Calculated properties

ZnBeGe₂N₄ (I4̄) was studied in HSE, where its volume equals 10.2 Å³ per atom.

Within r²SCAN, Y₄InS₂ (Cmcm) is found to have a volume of 25.1 Å³ per atom.

CaSb4Te7 (P-3m1) was studied in vdW-DF3-opt2, where its volume equals 32.6 Å³ per atom.

Within r²SCAN+rVV10, K₃Ta(O₂)₄ (potassium tetraperoxotantalate) (I4̄2m) is found to have a volume of 14.6 Å³ per atom.

Within r²SCAN+rVV10, TiGe (Cmcm) is found to have a volume of 15.8 Å³ per atom.

Within r²SCAN, Ba4Sn3O10 (Cmce) is found to have a volume of 16.4 Å³ per atom.

Within r²SCAN, BaPtGe₃ (I4mm) is found to have a volume of 21.7 Å³ per atom. Measurements on BaPtGe3 (I4mm) find a volume of 21.31 Å³/atom (293 K, diffraction).

Within HSE, chalcopyrite zinc tin phosphide (I4̄2d) is found to have a volume of 22.8 Å³ per atom.